DFT results

Calculations on rock salt BaSe (at 1 GPa) with vdW-DF2 yield a volume of 38.4 Å³ per atom. When BaSe (Fm-3m) at ambient pressure is measured, the volume is 35.94 Å³/atom (diffraction).